Computed values

rocksalt calcium oxide; HSE06+BSE; binding energy of the lowest direct exciton 0.479 eV; energy of the lowest bright exciton 5.208 eV; refractive index at 589 nm with excitons 2.018 [observed: refractive index 1.8396 (cubic, single crystal, at 589 nm, 298 K)]
tetragonal BaAgOH (space group P4/nmm); PBEsol; volume 15.5 Å³/atom
monoclinic In₂Ag₂Se₃S (space group Pm), -1% strain applied along the [010] axis; HSE06; volume 27.7 Å³/atom
monoclinic BiYNa₂Te₄ (space group P2/m), biaxially strained by +2% in the (100) plane; PBEsol; calculated smallest direct gap 1.391 eV
tetragonal CdLaZn₄ (space group P4/mmm); HSE06; density of states within about 0.2 eV of the Fermi level 0.337 states/eV per atom
tetragonal InTi₂TaB (space group P4/mmm); HISS; density of states within about 0.2 eV of the Fermi level 0.476 states/eV per atom
monoclinic Hg₂Cd₄S₃Te₂Se (space group Cm); SCAN (remark: doubtful: it includes the strain energy of another functional's geometry); energy of mixing from Cd4Hg2S3Te3 and Cd4Hg2S3Se3 in the Cm structure 9.353 meV/atom
monoclinic Cu₃Si₂ (space group C2/m), keeping the Cu₃Ga₂ lattice; HSE06; calculated band gap 0.00 eV
AgCa2GaTe4 (space group I-42m); MACE-MPA-0 (machine-learned potential); formation energy -0.82 eV/atom
OsHCl6 (space group C2/m), at 2 GPa; HSE06; calculated band gap 1.68 eV
trigonal WAlInO₆ (space group P-31c), +3% biaxial (0001) strain at constant perpendicular cell length; HSE06; calculated smallest direct gap 3.987 eV
orthorhombic SnTi₅ (space group Cmmm); HSE06 (remark: doubtful: it includes the strain energy of another functional's geometry); formation energy -0.20 eV/atom
tetragonal PtPdCaGe₂ (space group I-4m2); r2SCAN; resistivity times mean free path, ρλ (along c) 13.02 10⁻¹⁶ Ω m²
monoclinic InAlS₂Se (space group Cc); PET-OMat-S (machine-learned potential); formation energy -0.78 eV/atom
V3Mo2 (space group R-3m), at 3 GPa; AM05; density of states within about 0.2 eV of the Fermi level 0.849 states/eV per atom
cubic CuBeP (space group F-43m); MACE-MPA-0+D3(BJ) (machine-learned potential); formation energy -0.10 eV/atom
monoclinic In₄AsP₃ (space group Cm); r2SCAN; calculated smallest direct gap 0.812 eV
cubic PtRuZrSc (space group F-43m), biaxially strained by +2% in the (001) plane; BLYP; volume 18.6 Å³/atom
zincblende aluminum nitride, [001], [110] shear strain component = +3.6%; AM05 (remark: without LO-TO splitting); highest zone-center phonon 662 cm-1 [observed: AlN (F-43m): highest zone-centre phonon 646 cm⁻¹ (film, infrared spectroscopic ellipsometry)]
L12 AlCu₃ (space group Pm-3m); HSE06; formation energy -0.18 eV/atom [observed: AlCu3 (phase not stated): formation enthalpy -16.8 kcal/mol, or -0.182 eV/atom (298 K)]
rhombohedral Al₂CuRu (space group R3m), keeping the AgCuAl₂ lattice; OFR2 (remark: doubtful); mean Fermi velocity 4.432 10⁵ m/s
monoclinic Sn₂Au₂Ca (space group P2₁/m), keeping the BaAu₂Sn₂ lattice; TPSS; density of states within about 0.2 eV of the Fermi level 0.463 states/eV per atom
BaZn2SiSn (space group I4mm), on the lattice of BaZn2AlSn; PBEsol; density of states within about 0.2 eV of the Fermi level 0.267 states/eV per atom; Drude plasma energy (mean over directions) 3.526 eV; Drude plasma energy (in the basal plane) 3.909 eV; Drude plasma energy (along c) 2.595 eV; resistivity times mean free path, ρλ (mean over directions) 30.46 10⁻¹⁶ Ω m²; resistivity times mean free path, ρλ (in the basal plane) 25.61 10⁻¹⁶ Ω m²
Ta5Pd (space group Cmmm); HSE06; volume 17.4 Å³/atom
cubic CuNiTe (space group F-43m); SevenNet-l3i5 (machine-learned potential); volume 16.9 Å³/atom
tetragonal Zn₂Zr₇HfMg₂ (space group I4mm); rVV10; volume 21.9 Å³/atom
monoclinic PbGe₂Si₅ (space group Cm); PET-MAD-S 1.6 (machine-learned potential); shear modulus (Hill average) 41.50 GPa; Young's modulus (Hill average) 104.2 GPa; Poisson's ratio (Hill average) 0.255; longitudinal speed of sound in a polycrystal 5.323 km/s; transverse speed of sound in a polycrystal 3.052 km/s; elastic Debye temperature 355.1 K
orthorhombic Ru₂V (space group Immm), keeping the VNi₂ lattice; PBEsol; lowest optical phonon at the zone centre (negative if imaginary) 143.9 cm⁻¹
half-Heusler SnIrNb, biaxially strained by +1.6% in the (001) plane; optB86b-vdW; energy relative to the unstrained cell 8.183 meV/atom; mean in-plane stress, positive in tension 4.162 GPa
rhombohedral Au₂NiSr (space group R3m); HSE06; volume 22.6 Å³/atom
Ba2ZnPb (space group Fm-3m); SevenNet-0 (machine-learned potential); shear modulus (Hill average) 6.93 GPa; Young's modulus (Hill average) 18.61 GPa; elastic constant C11 24.99 GPa; elastic constant C12 17.02 GPa; elastic constant C44 10.05 GPa; Poisson's ratio (Hill average) 0.342
NbZr2CN2 (space group Imm2); HSE06; calculated band gap 0.00 eV